DFT results

formula	space group	system	theory	result	expt.
MgSr$_2$BaSi$_2$O$_8$	P$\bar{3}$m1, No. 164	-	r2SCAN meta-GGA	crystal density 4.71 g/cm3; formation energy with respect to competing phases -16 meV per atom; cohesive energy (E$_{coh}$) 6.08 eV atom⁻¹	-
CdNaGeAs$_2$	P$\bar{1}$, No. 2	-	r2SCAN meta-GGA	static dielectric constant for point-charge screening 17.6	-
BaPdAl4	Pmma	-	r2SCAN meta-GGA	B$_0$ 56 GPa	-
LiSc7Hf40	P-62m	no spin	r2SCAN meta-GGA	volume 22.4 A^3/atom	-
Ba3CrO6	Cmc21	-	r2SCAN meta-GGA	B$_0$ 37 GPa	-
SnZnY	P6$_3$/mmc, No. 194	-	r2SCAN meta-GGA	shear modulus μ 49 GPa; E-modulus 120 GPa	-
Ca4CdSe5	R3m	-	r2SCAN+rVV10	enthalpy of formation -1.72 eV atom⁻¹	-
Mn2GaSbO6	R3	-	r2SCANh	volume 11.2 A^3/atom	-
orthorhombic potassium niobate	-	-	r2SCAN+rVV10	net magnetization 0.00 μB per atom	-
BiGaTe2	R3m	-	r2SCAN meta-GGA	volume 34.0 A^3/atom	-
barium manganese niobate	P$\bar{3}$m1, No. 164	-	r2SCAN+U	volume 14.1 A^3/atom	volume = 13.93 Å³/atom (diffraction)
Hf$_5$Si$_3$N	P6$_3$/mcm, No. 193	(10$\bar{1}$1) surface	r2SCAN meta-GGA	WF 3.43 eV	-